Experiment gives AlF3 (R-3c) a bulk modulus of 53.06 GPa (powder, 295 K, diamond-anvil X-ray diffraction). At the r²SCAN level, orthorhombic aluminium fluoride (Cmmm) shows a K0 of 114 GPa.
At the GGA-PBE level, tetragonal CsTl2VS4 (I-42m) shows a ρ_calc of 4.77 g/cm3, an E_compound − E_competing phases of 13 meV atom⁻¹ and a cohesive energy per atom of 3.61 eV/atom.
At the HSE level, tetragonal Ag4VO4Cl (P4/nmm) shows a calculated direct band gap of 1.63 eV.
Experimentally, MoSi2 (I4/mmm) has a volume of 13.42 Å³/atom (diffraction). According to GGA-PBE, orthorhombic molybdenum disilicide (Cccm) has a cell volume per atom of 13.6 Å3/atom.
According to r2SCAN0, Li2SiF6 (P312) has a net spin moment of 0.00 μB per atom.
At the HSE level, tetragonal K2NaVO4 (I-4) shows a calculated E_gap of 5.53 eV.
At the r2SCAN+rVV10 level, cubic Cs2ScInBr6 (Fm-3m) shows a formation energy per atom of -1.78 eV/atom.
According to r²SCAN, Ba2MgIrO6 (Fm-3m) has a ρ_calc of 7.38 g/cm3, an E_compound − E_competing phases of -65 meV atom⁻¹ and a cohesive energy per atom of 5.31 eV/atom.